{"compound": "In3GaSb2P2", "space_group": "Cmm2", "system": "at 3 GPa", "method": "DFT (PBEsol)", "lattice parameter a [Å]": 8.413, "unit-cell edge length b [Å]": 8.509, "unit-cell parameter c [Å]": 6.015, "density [g/cm^3]": 5.550, "average nearest-neighbor distance ⟨d_NN⟩ [Å]": 2.499, "smallest first-neighbour distance of gallium [Å]": 2.389}
{"compound": "2H-copper aluminum oxide", "space_group": "P63/mmc, No. 194", "system": "under uniaxial strain of -3% in the [0001] direction", "method": "DFT (PBEsol)", "strain energy [meV atom⁻¹]": 16.00}
{"compound": "ZrHfCl8", "space_group": "P2, No. 3", "system": "biaxial ε_∥ = +0.5%, (001) plane", "method": "PBE+D3(BJ)", "longest Zr bond length in the first coordination shell [Å]": 2.680, "strain component in the direction normal to (001) [%]": -0.188}
{"compound": "Fe2Mn", "space_group": "C2/m, No. 12", "method": "MACE-MPA-0 (machine-learned potential)", "cell volume per atom [Å3/atom]": 10.7}
{"compound": "lanarkite-type dilead molybdate", "method": "DFT (PBEsol)", "cell volume per atom [Å3/atom]": 17.2, "lab value": "volume 16.98 Å³/atom (diffraction)"}
{"compound": "SnNiCuAu", "space_group": "Pmn21, No. 31", "system": "under uniaxial strain of +1% in the [001] direction", "method": "DFT (PBE)", "DOS within ~0.2 eV of E_F [states/eV per atom]": 0.457, "strain energy [meV atom⁻¹]": 0.301, "applied uniaxial stress (σ > 0 for tension) [GPa]": 0.549}
{"compound": "MnPtGa", "space_group": "P63/mmc", "method": "DFT (PBE)", "DOS within ~0.2 eV of E_F [states/eV per atom]": 0.522, "spin polarisation near the Fermi level [%]": -29.98, "largest atomic spin magnetic moment [μB]": 3.216}
{"compound": "copper chromium disulfide (CuCrS2)", "space_group": "R3m, No. 160", "system": "biaxial ε_∥ = +2%, (0001) plane", "method": "DFT (PBEsol)", "remark": "without LO-TO splitting", "highest optical phonon frequency at Γ [cm^-1]": 398}
{"compound": "Co3RhFe4", "space_group": "P4/mmm, No. 123", "method": "DFT-LDA", "DOS within ~0.2 eV of E_F [states/eV per atom]": 1.001, "spin polarisation near the Fermi level [%]": -62.69, "largest atomic spin magnetic moment [μB]": 2.713}
{"compound": "Bi3Te2Se", "space_group": "P3m1, No. 156", "system": "biaxial ε_∥ = +0.5%, (0001) plane", "method": "GFN1-xTB (tight binding)", "strain energy [meV atom⁻¹]": 0.249, "average in-plane stress (tensile positive) [GPa]": 0.267}
{"compound": "4H-Ag", "space_group": "P63/mmc", "system": "started as P63/mmc", "method": "DFT (PBE)", "remark": "doubtful", "Fermi velocity averaged over the Fermi surface [10⁵ m/s]": 13.44, "E − E_fcc [meV atom⁻¹]": -1.77}
{"compound": "Fe2VAs3O12", "space_group": "Cmm2", "method": "PBE+U", "calculated band gap on the k-point mesh, which may exceed the true gap (0 if below 0.1 eV) [eV]": 0.20}
{"compound": "VZrSe2Te2", "space_group": "Pm, No. 6", "system": "sheared by +6.75% between the [010] and [001] axes", "method": "DFT-LDA", "DOS within ~0.2 eV of E_F [states/eV per atom]": 0.584, "spin polarisation near the Fermi level [%]": 58.65, "largest atomic spin magnetic moment [μB]": 1.552}
{"compound": "In5P2As2Sb", "space_group": "Imm2, No. 44", "system": "biaxial ε_∥ = -1.5%, (001) plane", "method": "GFN1-xTB (tight binding)", "strain energy [meV atom⁻¹]": 2.137, "average in-plane stress (tensile positive) [GPa]": -0.806}
{"compound": "Ir3Ru2Si10", "space_group": "I4/mmm, No. 139", "method": "PET-OMat-S (machine-learned potential)", "elastic stiffness c44 [GPa]": 35.41, "ν (Hill average)": 0.395, "longitudinal sound velocity v_l (polycrystalline) [km s⁻¹]": 5.564, "shear sound speed (polycrystalline) [km s⁻¹]": 2.318, "elastic-constant Debye temperature T_D [K]": 312.9}
{"compound": "MoNbSe4", "space_group": "P21/m, No. 11", "method": "rev-vdW-DF2", "DOS within ~0.4 eV of E_F [states/eV per atom]": 0.405}
{"compound": "A15 IrMo3", "system": "biaxial ε_∥ = -1.2%, (001) plane", "method": "DFT (PBEsol)", "DOS within ~0.2 eV of E_F [states/eV per atom]": 1.141, "strain energy [meV atom⁻¹]": 8.413, "average in-plane stress (tensile positive) [GPa]": -7.633}
{"compound": "SnSi3", "space_group": "Pm, No. 6", "system": "fixed GeSi3 cell", "method": "DFT-LDA", "calculated energy gap [eV]": 0.00}
{"compound": "TiHfS4", "system": "freestanding sheet, in-plane ε_xx = ε_yy = +2%", "method": "DFT (PBE)", "strain energy [meV atom⁻¹]": 7.402, "mean normal membrane stress (tension positive) [N/m]": 1.748}
{"compound": "PZT 50/50 (Pb2ZrTiO6)", "space_group": "P4/mmm, No. 123", "method": "DFT (PBE)", "lattice parameter a [Å]": 4.094, "unit-cell parameter c [Å]": 8.107, "density [g/cm^3]": 7.938, "average nearest-neighbor distance ⟨d_NN⟩ [Å]": 2.163}
{"compound": "InBAl2As4", "space_group": "Pm", "method": "DFT-LDA", "density [g/cm^3]": 4.728, "average nearest-neighbor distance ⟨d_NN⟩ [Å]": 2.283, "lattice parameter a [Å]": 5.605, "unit-cell edge length b [Å]": 3.856, "unit-cell parameter c [Å]": 7.789, "angle β between the conventional lattice vectors a and c [degrees]": 90.09}
{"compound": "Zn2SSe", "space_group": "P3m1, No. 156", "method": "DFT (PBE)", "formation energy per atom [eV per atom]": -0.75}
{"compound": "FeNi2Ge", "space_group": "P4/mmm", "system": "+1% biaxial strain in the (001) plane", "method": "r2SCAN meta-GGA", "remark": "not the ground state; doubtful", "strain energy [meV atom⁻¹]": 1.628, "average in-plane stress (tensile positive) [GPa]": 2.264}
{"compound": "ZnCd3S3Se", "space_group": "P3m1, No. 156", "method": "Stillinger-Weber (force field)", "cell volume per atom [Å3/atom]": 24.2}